Compound, Symmetry, System, experimental value, Method, Remark, Result
CaBe2Ge2-type LaIr2Si2, -, -, "a = 4.187, c = 9.938 Å (powder XRD)", r²SCAN, -, unit-cell edge length a 4.201 Å; lattice parameter c 9.994 Å; crystal density 10.91 g/cc; average nearest-neighbor distance 2.600 Å; average bond length from Si to its 4 closest atoms 2.451 Å
NbVO5, "P4/nmm, No. 129", -, -, HSE, -, calculated smallest direct gap 3.131 eV
Ru3Pd3Al2Ga4, "C2/m, No. 12", -, -, GGA-PBEsol, -, atomic volume 13.7 Å^3/atom
W4Cr5, "I4/mmm, No. 139", "(100) face, t_film = 8.9 Å", -, r²SCAN, -, work function Φ 4.06 eV
ordered In0.5Ga0.5Se0.125Te0.875, "Pm, No. 6", "Al substituting for Ga (site 2 of 4), 1/8 substitution", -, HSE06+D3(BJ), doubtful: it includes the strain energy of another functional's geometry, energy of substitution -0.02 eV
MgScCu2Ga2, "P-3m1, No. 164", "(11-20) face, t_film = 6.4 Å", -, HISS+SOC, -, density of states N(E) averaged over approximately EF ± 0.2 eV 0.431 states/eV per atom
Mg3Ni2In2, "R-3m, No. 166", "(0001) face, t_film = 13.9 Å", -, DFT-LDA, -, work function Φ 2.79 eV
Sn3GeSi2, "Cm, No. 8", "neutral Sn antisite on the Ge site (next to 1 Si and 3 Sn), simulation box of 36 atoms", -, optB88-vdW, -, calculated largest gap near EF 0.212 eV; calculated E_LUMO − E_HOMO 0.212 eV
Ba4NiO6, "R-3c, No. 167", "neutral Ni vacancy, simulation box of 44 atoms", -, r²SCAN, -, average outward relaxation of the first-neighbor shell around the defect 0.559 Å; largest displacement of a host atom 0.577 Å
TaNbMo2, P4/mmm, "(110) surface, 6.8 Å film", -, r²SCAN, -, average nearest-neighbor distance 2.748 Å; geometric slab thickness excluding atomic radii 4.494 Å; minimum distance between any two atoms 2.734 Å
Mo2Ru3Ni3, "P-6m2, No. 187", "Pt substituting for Ru, 1/9 substitution", -, HSE, -, energy of substitution -0.63 eV
La4RhGa3, Pmm2, "Sc substituting for La (next to 7 Ga), 1 in 16", -, GGA-PBEsol, -, density of states N(E) averaged over approximately EF ± 0.4 eV 0.955 states/eV per atom
InGaAl2O6, C2/c, "(001) surface, 7.8 Å film", -, SevenNet-l3i5+D3(BJ) (machine-learned potential), -, surface energy σ 1.45 J/m²
Hg3ZnSe4, I-42m, -, -, GGA-PBEsol, -, bulk modulus K 55 GPa
CuS2C2O6F6, "P-1, No. 2", "freestanding sheet, 1 layer thick", -, r2SCAN+D4, -, energy of cleavage 0.13 J/m²
half-Heusler ErPtSb, -, "(110) face, t_film = 4.6 Å", -, r²SCAN, -, net magnetic moment μ 0.97 μB per atom
In5As4Sb, Cm, "neutral In vacancy (next to 4 As), 30-atom cell, from the pure elements", -, r²SCAN, doubtful, defect formation enthalpy ΔHf 3.75 eV
WMoAl2N4, P3m1, "(11-20) surface, 4.5 Å film", -, HSE, -, calculated smallest direct gap 0.598 eV
TaNiAl2, "P4/mmm, No. 123", "(110) face, t_film = 8.0 Å", -, HSE03+SOC, -, work function Φ 4.41 eV
Zr10FeSb5, "C2, No. 5", "Sc substituting for Zr (6-fold site), 1/20 substitution", -, GGA-PBEsol, -, density of states N(E) averaged over approximately EF ± 0.4 eV 0.848 states/eV per atom; spin polarization near the Fermi level 0.50 %; largest on-site spin moment 1.668 μ_B
TiNb3CN3, "Pm-3m, No. 221", "P substituting for C, 1/4 substitution", -, r2SCAN+SOC, -, density of states N(E) averaged over approximately EF ± 0.4 eV 0.405 states/eV per atom
La2AsTe, "P4/mmm, No. 123", "(110) face, t_film = 12.5 Å", -, r2SCAN+SOC, -, work function Φ 2.81 eV
Ca2Ag5Zn2, "P4/mmm, No. 123", -, -, r2SCAN+SOC, -, density of states N(E) averaged over approximately EF ± 0.4 eV 0.366 states/eV per atom
HfWN, "P3m1, No. 156", "(11-20) face, t_film = 4.7 Å", -, r²SCAN, -, average nearest-neighbor distance 2.074 Å; geometric slab thickness excluding atomic radii 3.198 Å; minimum distance between any two atoms 2.035 Å
PdCu2Al, "F-43m, No. 216", -, -, DFT-LDA, doubtful: it includes the strain energy of another functional's geometry, enthalpy of formation -0.39 eV per atom
V3Cr3Ge2, "R32, No. 155", "(10-10) face, t_film = 9.4 Å", -, HSEsol, -, calculated band gap 0.00 eV
YbAuSb, -, "(10-10) film, about 8 Å thick, with Ag for the outermost Au", -, DFT-LDA, -, work function Φ 4.45 eV
La2RuRh3Si2P2, "C2, No. 5", -, -, SOGGA, -, atomic volume 16.4 Å^3/atom
RhPtPd6, "P4/mmm, No. 123", "neutral Pd vacancy (next to 8 Pd and 4 Pt), pure-element reservoirs, 32-atom supercell", -, HSE, doubtful: it includes the strain energy of another functional's geometry, defect formation enthalpy ΔHf 1.50 eV
ordered Cd0.875Hg0.125Se0.875Te0.125, "P3m1, No. 156", "Li substituting for Cd (site 1 of 7), 1/21 substitution", -, GGA-PBEsol, doubtful, energy of substitution -0.22 eV
ordered Al0.8Ga0.2P0.6As0.4, "Cm, No. 8", "(010) face, t_film = 7.8 Å", -, HSE, -, calculated smallest direct gap 2.024 eV
Pd9Ni2Te, "P4/mmm, No. 123", "neutral Te antisite on the Pd site (site 4 of 4), simulation box of 24 atoms", -, DFT-LDA, doubtful, total magnetic moment per cell 2.891 μ_B